First-principles data

| Crystal | Symmetry | experiment | Theory | Result |
|---|---|---|---|---|
| Pb4MnTe5 | P-3m1 | - | r2SCAN | computed direct band gap 0.63 eV |
| orthorhombic K2Cu2GeS4 | C222 | - | HSE06 | computed direct band gap 2.22 eV; density 3.43 g/cm³ |
| hexagonal CaAgP (calcium silver phosphide) | P-62m | - | HSE06 | computed direct band gap 0.18 eV |
| hexagonal LiBaAs (lithium barium arsenide) | P6_3/mmc | - | r2SCAN | computed direct band gap 1.32 eV |
| cubic perovskite potassium niobate | - | - | HSE06 | computed direct band gap 3.54 eV |
| B2 thallium(I) chloride | - | smallest direct gap = 3.41 eV (CsCl structure, 4.2 K, X6+ to X6-), band gap = 3.2 eV (single crystal, luminescence excitation spectra), density = 7 g/cm³ (cubic, 293 K) | HSEsol | computed direct band gap 2.58 eV; computed band gap with SOC 2.06 eV; density 7.35 g/cm³; ΔE vs. competing phases 9 meV/atom |
| rutile (titanium dioxide) | - | smallest direct gap = 3.2 eV (rutile) | r2SCAN+U | computed direct band gap 2.38 eV |
| monoclinic NaNbCl6 (sodium hexachloroniobate) | C2 | - | HSE06 | computed direct band gap 3.37 eV |